Computed values

crystal & symmetry & system & expt. & method & result \\
\hline
PdHfO$_3$ & R-3, rhombohedral & using the NiHfO$_3$ cell parameters & - & PET-OMat-S (machine-learned potential) & C44 68.51 GPa; isotropic Poisson ratio (VRH) 0.413; isotropic aggregate V$_P$ 5.510 km/s; transverse elastic wave velocity in the polycrystal 2.120 km/s; Debye temperature from elastic wave velocities 317.0 K \\
ScGaN2 & P3m1 & - & - & PET-MAD-S 1.6 (machine-learned potential) & C44 58.87 GPa \\
ordered Al$_{0.5}$Ga$_{0.5}$P & P-4m2, tetragonal & - & - & SevenNet-l3i5 (machine-learned potential) & C44 54.24 GPa; isotropic Poisson ratio (VRH) 0.283; hardness (Vickers, empirical estimate) 6.138 GPa; isotropic aggregate V$_P$ 6.505 km/s; transverse elastic wave velocity in the polycrystal 3.581 km/s; Debye temperature from elastic wave velocities 432.2 K \\
ordered InP$_{0.2}$As$_{0.4}$Sb$_{0.4}$ & R3m, rhombohedral & - & - & PET-MAD-S 1.6 (machine-learned potential) & C44 21.05 GPa; isotropic Poisson ratio (VRH) 0.303; hardness (Vickers, empirical estimate) 3.515 GPa; isotropic aggregate V$_P$ 3.881 km/s; transverse elastic wave velocity in the polycrystal 2.064 km/s; Debye temperature from elastic wave velocities 220.1 K \\
CoAgAl2 & P4/mmm & - & - & PET-OMat-S (machine-learned potential) & C44 61.75 GPa; isotropic Poisson ratio (VRH) 0.313; isotropic aggregate V$_P$ 5.296 km/s; transverse elastic wave velocity in the polycrystal 2.764 km/s; Debye temperature from elastic wave velocities 381.3 K \\
CrMoN2 & P-3m1 & - & - & MACE-MPA-0 (machine-learned potential) & C44 196.8 GPa; isotropic Poisson ratio (VRH) 0.298; isotropic aggregate V$_P$ 9.188 km/s; transverse elastic wave velocity in the polycrystal 4.926 km/s; Debye temperature from elastic wave velocities 780.0 K \\
ScGa$_2$AlO$_6$ & R3, rhombohedral & - & - & SevenNet-0 (machine-learned potential) & C44 73.98 GPa; isotropic Poisson ratio (VRH) 0.317; isotropic aggregate V$_P$ 7.860 km/s; transverse elastic wave velocity in the polycrystal 4.072 km/s; Debye temperature from elastic wave velocities 625.6 K \\
rock-salt TiC & Fm-3m & - & C44 = 178 GPa (halite, single crystal), Poisson's ratio = 0.191 (NaCl type, 293 K), longitudinal speed of sound = 10.12 km/s (ceramic, ultrasonic pulse-echo), transverse speed of sound = 6.1 km/s (ceramic, 96% dense, pulse-echo ultrasonic), Debye temperature = 923 K & DFT (PBEsol) & C44 171.0 GPa; isotropic Poisson ratio (VRH) 0.214; isotropic aggregate V$_P$ 10.15 km/s; transverse elastic wave velocity in the polycrystal 6.119 km/s; Debye temperature from elastic wave velocities 938.1 K \\
ordered Zn$_{0.5}$Hg$_{0.5}$S$_{0.5}$Se$_{0.5}$ & R3m, rhombohedral & - & - & Stillinger-Weber (force field) & C44 25.63 GPa; isotropic Poisson ratio (VRH) 0.323; isotropic aggregate V$_P$ 4.076 km/s; transverse elastic wave velocity in the polycrystal 2.083 km/s; Debye temperature from elastic wave velocities 240.8 K \\
CrTiN$_2$ & P4/mmm, tetragonal & - & - & PET-OMat-S (machine-learned potential) & C44 104.8 GPa; isotropic Poisson ratio (VRH) 0.243; isotropic aggregate V$_P$ 8.246 km/s; transverse elastic wave velocity in the polycrystal 4.806 km/s; Debye temperature from elastic wave velocities 756.4 K \\
B2 ruthenium monoaluminide & Pm-3m, cubic & - & Poisson's ratio = 0.28 (polycrystal, experimental column of Table 8) & DFT (PBEsol) & C44 137.3 GPa; isotropic Poisson ratio (VRH) 0.277; isotropic aggregate V$_P$ 6.808 km/s; transverse elastic wave velocity in the polycrystal 3.783 km/s; Debye temperature from elastic wave velocities 531.1 K \\
InAgO & P4/mmm & - & - & RPBE & C44 7.19 GPa \\